DFT results

| Compound | Space group | Case | observed | Method | Remark | Result |
|---|---|---|---|---|---|---|
| Ge7Si | Pm | neutral Vac_Si center, 32-atom simulation cell | - | r2SCAN+rVV10 | doubtful: the moment doesn't fit the electron count, so bands are partly filled on this k-mesh | net magnetic moment of the simulation cell (spin only) 0.518 Bohr magnetons; largest on-site spin moment 0.122 Bohr magnetons |
| MgO3V | Cmcm | - | - | r2SCAN0 | doubtful | calculated widest gap in the density of states around E_F 5.311 eV |
| Lu2Te3 (100) | Fddd | film thickness 8.4 Å | - | WC | - | calculated band gap 0.93 eV |
| LuCoH3 | Cmcm | (100) surface, 3.5 Å film | - | DFT (PBEsol) | - | specific surface energy 1.53 J m⁻² |
| Mo5NbW4 | P4/mmm | - | - | PET-MAD-S 1.6 (machine-learned potential) | - | single-crystal elastic constant C44 86.80 GPa; Poisson's ratio from the Hill-averaged bulk and shear moduli 0.300; polycrystalline P-wave velocity 4.942 km/s; polycrystalline transverse sound velocity 2.639 km/s; Θ_D (elastic) 347.9 K |
| Cu8Fe | I4/mmm | - | - | vdW-DF2 | not the ground state | average DOS within approximately ±0.2 eV of the Fermi level 0.623 states/eV per atom; spin polarisation in the vicinity of the Fermi level -56.57 %; largest on-site spin moment 2.381 Bohr magnetons |
| Ni6BSi2 | P31m | neutral Ni vacancy (13-fold site), 27-atom cell | - | DFT (PBEsol) | - | average DOS within approximately ±0.4 eV of the Fermi level 0.483 states/eV per atom |
| Se | Pm-3m | - | - | r2SCAN meta-GGA | - | average DOS within approximately ±0.4 eV of the Fermi level 0.491 states/eV per atom |
| GaSiSr | I4_1md | - | - | AM05 | - | average DOS within approximately ±0.4 eV of the Fermi level 0.432 states/eV per atom |
| AgCNS | Pnnm | Se substituting for S, 12.5% Se | AgCNS (C2/c): band gap 3.4 eV (powder, nanostructure, diffuse reflectance) | r2SCAN+D4 | doubtful: the cell isn't fully relaxed | calculated widest gap in the density of states around E_F 2.711 eV; calculated highest occupied to lowest unoccupied eigenvalue gap 2.711 eV |
| 4Hb-S2Ta | - | Pd_Ta center (site 1 of 2), site fraction 1/12 | - | HISS | - | average DOS within approximately ±0.4 eV of the Fermi level 0.393 states/eV per atom |
| BaF6Si | Fm-3m | - | - | DFT (PBEsol) | - | average electron effective mass 0.61 m0 |
| Hf2V3Co | R-3m | neutral Hf-on-V antisite, 24-atom cell | - | r2SCAN meta-GGA | - | average DOS within approximately ±0.4 eV of the Fermi level 0.927 states/eV per atom |
| Se4Ti3 | P6_3/m | Re_Ti center, site fraction 1/12 | - | r2SCAN+rVV10 | - | ΔE_sub 3.23 eV |
| RhRu4Ti5 | P4/mmm | - | - | r2SCAN+rVV10 | - | ΔE_f -0.84 eV/atom |
| HgZn2SSe2 | Cm | As substituting for Se (next to 2 Hg and 2 Zn), 1 in 12 | - | HSE06 hybrid DFT | - | calculated widest gap in the density of states around E_F 1.083 eV; calculated highest occupied to lowest unoccupied eigenvalue gap 0.000 eV |